{"compound": "InGaAl2Se6", "space_group": "Pm", "method": "HSE06", "computed band gap [eV]": 1.79}
{"compound": "PbGe7", "space_group": "P3m1", "system": "neutral Ge vacancy (site 3 of 7), 32-atom supercell", "method": "LAK", "remark": "doubtful", "density of states within about 0.4 eV of the Fermi level [states/eV per atom]": 0.211}
{"compound": "TaNb4VN6", "space_group": "Amm2", "method": "r2SCAN", "density of states within about 0.4 eV of the Fermi level [states/eV per atom]": 0.202, "energy of mixing from TaNb5N6 and TaV5N6 in the P-62m structure [meV/atom]": 16.50}
{"compound": "rhombohedral BN", "system": "2D slab, 2 layers thick", "experimental value": "BN (cubic, F-43m): electron affinity = -0.3 eV", "method": "HSE06@PBE", "remark": "doubtful", "electron affinity [eV]": 0.96}
{"compound": "Fe2Ni3", "space_group": "C2/m", "method": "EAM (force field)", "shear modulus (Hill average) [GPa]": 80.16, "Young's modulus (Hill average) [GPa]": 208.7, "Poisson's ratio (Hill average)": 0.302, "longitudinal speed of sound in a polycrystal [km/s]": 5.601, "transverse speed of sound in a polycrystal [km/s]": 2.984, "elastic Debye temperature [K]": 451.6}
{"compound": "LaYTa2O8", "space_group": "P2", "system": "neutral O self-interstitial, 24-atom supercell", "method": "r2SCAN", "computed widest gap near the Fermi level [eV]": 4.294, "computed gap between filled and empty levels [eV]": 4.294}
{"compound": "ZrAs2", "space_group": "Pnma", "system": "(001) slab, 4.6 Å thin film", "method": "PBE", "mean distance to the nearest neighbour [Å]": 2.637, "distance between the film's outermost nuclei [Å]": 3.482, "shortest distance between two atoms [Å]": 2.631}
{"compound": "Mo4S5Se3", "space_group": "P3m1", "system": "neutral S vacancy (site 4 of 5), 36-atom cell", "method": "PBE+D3(BJ)", "mean outward shift of the defect site's first shell of neighbours [Å]": 0.001, "largest shift of a host atom [Å]": 0.078}
{"compound": "δ′-Ti2N", "space_group": "I41/amd", "system": "(110) surface, 5.8 Å film", "method": "PET-OMat-S (machine-learned potential)", "surface energy [J/m2]": 2.53}
{"compound": "BaLiAgGeSe4", "space_group": "I-4", "system": "neutral Se on the Ge site, 32-atom supercell", "method": "PBE", "computed widest gap near the Fermi level [eV]": 1.023, "computed gap between filled and empty levels [eV]": 1.023}
{"compound": "Ge6Si", "space_group": "Cm", "method": "optB88-vdW", "computed gap between filled and empty levels [eV]": 0.025}
{"compound": "Ta4NbC5", "space_group": "C2/m", "system": "(100) slab, 4.6 Å thin film", "method": "PBE", "density of states within about 0.2 eV of the Fermi level [states/eV per atom]": 0.461}
{"compound": "γ-Y2Si2O7", "system": "(010) slab, 10.8 Å thin film", "method": "HSE06@PBE", "ionization energy [eV]": 7.83}
{"compound": "MnCoAs", "space_group": "P4/nmm", "system": "(100) slab, 3.6 Å thin film", "method": "PBEsol", "mean distance to the nearest neighbour [Å]": 2.396, "distance between the film's outermost nuclei [Å]": 2.372, "shortest distance between two atoms [Å]": 2.349}
{"compound": "Zn2PBr", "space_group": "P3m1", "method": "PBEsol+D3(BJ)", "shear modulus (Hill average) [GPa]": 15.87, "Young's modulus (Hill average) [GPa]": 42.78, "elastic constant C11 [GPa]": 103.4, "elastic constant C12 [GPa]": 57.03, "elastic constant C13 [GPa]": 16.07, "elastic constant C33 [GPa]": 65.05}
{"compound": "NaCuSe", "space_group": "P4/nmm", "system": "(100) slab, 10.1 Å thin film", "method": "PBEsol", "surface energy [J/m2]": 0.45}
{"compound": "InGaSe2", "space_group": "R3m", "system": "sheet, 3 layers", "method": "PBE+D3", "remark": "doubtful", "electron affinity [eV]": 4.86}
{"compound": "PtNiGe2", "space_group": "Pmn2_1", "system": "(100) slab, 7.2 Å thin film", "method": "vdW-DF-cx", "density of states within about 0.4 eV of the Fermi level [states/eV per atom]": 0.505}
{"compound": "MgZnSnSiO6", "space_group": "R3", "method": "rigid-ion Morse (force field)", "volume [Å³/atom]": 10.2}
{"compound": "ZnPb", "space_group": "Pm-3m", "system": "neutral O interstitial, Pb-rich case, periodic cell with 32 atoms", "method": "PBE", "formation energy [eV]": -1.88}
{"compound": "1T-NbS2", "method": "optB88-vdW", "density of states within about 0.2 eV of the Fermi level [states/eV per atom]": 0.554, "mean Fermi velocity [10⁵ m/s]": 4.726}
{"compound": "NbPS", "space_group": "Immm", "system": "(001) slab, 18.0 Å thin film", "method": "PBE", "work function [eV]": 5.09}
{"compound": "antifluorite K2PtCl6", "system": "(110) slab, 10.3 Å thin film", "method": "BLYP", "ionization energy [eV]": 6.48}
{"compound": "Cu2HfP2", "space_group": "P-3m1", "experimental value": "a = 3.799, c = 6.16 Å (powder)", "method": "r2SCAN", "lattice constant a [Å]": 3.779, "lattice constant c [Å]": 6.130}